Calculated properties

Calculations on RhNiAl2 (Cmmm) with LDA yield a density of states within about 0.2 eV of the Fermi level of 0.529 states/eV per atom and a mean Fermi velocity of 5.115 10⁵ m/s.
With LDA, we obtain for In4AsN3 (Pm-3m) a density of states within about 0.4 eV of the Fermi level of 0.338 states/eV per atom.
With r²SCAN, we obtain for MgNi2AuN (P4/mmm) a formation energy of -0.25 eV per atom.
With PET-OMat-S (machine-learned potential), we obtain for PtAs (P-3m1) a volume of 19.9 Å³ per atom.
With LDA, we obtain for CaAg2Se2 (P-3m1) an elastic constant C13 of 48.56 GPa, an elastic constant C33 of 98.78 GPa, an elastic constant C44 of 27.67 GPa, a Poisson's ratio (Hill average) of 0.331, a longitudinal speed of sound in a polycrystal of 4.005 km/s and a transverse speed of sound in a polycrystal of 2.014 km/s.
Calculations on NaLi2AcP2 (P-3m1) ((0001) in-plane biaxial strain of -3%) with r²SCAN yield a lowest optical phonon at the zone centre (negative if imaginary) of 105.6 cm⁻¹, a mean electronic relative permittivity of 8.640 and a long-wavelength refractive index (mean over directions) of 2.939.
Calculations on In3GaSe3S (Cm) with HSE06+D3(BJ) (remark: without LO-TO splitting) yield a highest zone-center phonon of 298 cm⁻¹.
With HSE06+D3, we obtain for S (Cmme) (at 2 GPa) a volume of 22.2 Å³ per atom. Measurements on S (Fddd) at ambient pressure find a volume of 25.76 Å³/atom (298 K, diffraction).